Benchmark for CsCdF3 (Pm-3m)

Density. Calculations give 5.74 g/cm³ with HSEsol and 5.989 g/cm³ with LDA. Measurements give 5.639 g/cm³ (perovskite (cubic), 298 K, X-ray).

Lattice constant a. Calculations give 4.376 Å with LDA. In the lab it is 4.467 Å (cubic perovskite, 300 K, synchrotron powder x-ray diffraction), 4.47 Å and 4.465 Å (295 K, X-ray diffraction).